Ta3Se12I (P4/mnc): calculated and measured properties

Lattice constant c
- calculated, PBEsol: 19.03 Å
- experiment: 19.071 Å
- experiment: 19.049 Å (single crystal, 300 K, single-crystal X-ray diffraction)

Lattice constant a
- calculated, PBEsol: 9.385 Å
- experiment: 9.47 Å (single crystal, 300 K, single-crystal X-ray diffraction)
- experiment: 9.477 Å